compound; symmetry; measured; theory; remark; net magnetic moment [μB/atom]
MgSbF₅; P2₁/c; -; r2SCAN; -; 0.0
Y4Al2O9; P21/c; -; r2SCAN; -; 0.0
melilite-type Ba₂CuGe₂O₇; -; -; HSE06; -; 0.0
WOs₃; P6₃/mmc; -; r2SCAN; -; 0.0
In₂Se₂S; I4₁md; -; HSEsol; -; 0.0
YBiO₃; R3c; -; r2SCAN; -; 0.0
Hf2Zn3Al3; Pmmm; -; r2SCAN; -; 0.0
MnSnTeO6; P321; saturation moment per atom 0.5444 μB (chiral trigonal, MnSb2O6 type, powder, 2.5 K, pulsed-field magnetisation); r²SCAN+U; the magnetic order is undecided; 0.2
Zr₃Ni₂Ge₃; Cmcm; -; r2SCAN; -; 0.0
monoclinic gadolinium tungstate; -; -; r2SCAN; the magnetic order is undecided; 0.8
ordered Mg₀.₄Zn₀.₆; R3̄m; -; r2SCAN; -; 0.0
Hf2Pd3Zn; P-3m1; -; r2SCAN; -; 0.0